Formula	Symmetry	System	Theory	Remark	Result	observed
Pd2Ni2SiGe3	No. 6	1 + 1 superlattice	SCAN	doubtful: it includes the strain energy of another functional's geometry	formation energy -0.45 eV per atom	-
In6As4SbP	P3m1	2 + 2 superlattice	PET-OMAD-S (machine-learned potential)	-	volume 28.8 Å³ per atom	-
PdCuAu	No. 10	1 + 1 superlattice	r²SCAN	-	density of states within about 0.4 eV of the Fermi level 0.360 states/eV per atom	-
CoO2	-	sheet, two layers, parallel, O over a deeper O	r2SCAN+rVV10	-	density of states within about 0.2 eV of the Fermi level 0.653 states/eV per atom; spin polarisation near the Fermi level -98.62 %; largest spin moment on one atom 0.720 μB	-
Zn4S2TeSe	P-4m2	1 + 1 superlattice	GLLB-SC	doubtful	hole mass (harmonic mean over directions) 0.495 m_e	-
AlGa3P2Sb2	No. 8	-	r²SCAN	-	hole mass (harmonic mean over directions) 0.181 m_e	-
chalcopyrite ZnGeAs2	-	-	LDA	-	volume 22.4 Å³ per atom	volume 22.40 Å³/atom (diffraction)
AlSb	No. 216	-	r²SCAN	-	formation energy -0.26 eV per atom	formation enthalpy -50.4 kJ/mol
ZnCdMg2Se2S2	No. 8	4 + 4 superlattice	r²SCAN	doubtful	electron effective mass 0.27 electron masses	-
ZnSrNF	No. 129	-	PBE	-	electron effective mass 0.27 electron masses	-
MgCdZn2O4	P-4m2	1 + 1 superlattice	mBJ	-	hole mass (harmonic mean over directions) 1.159 m_e	-
ZnPdHf2	No. 123	-	r²SCAN	-	density of states within about 0.4 eV of the Fermi level 0.720 states/eV per atom	-
CsTaSe3	P63mc	-	PBEsol	-	volume 29.5 Å³ per atom	-
PdTeSe	No. 156	-	r²SCAN	-	density of states within about 0.4 eV of the Fermi level 0.400 states/eV per atom	-
HfSiO4	No. 14	-	PBE0@PBE	-	theoretical band gap 5.70 eV	HfSiO4 (amorphous): band gap 6.0 eV
TaSiC2	No. 186	-	PBEsol	-	volume 12.1 Å³ per atom	-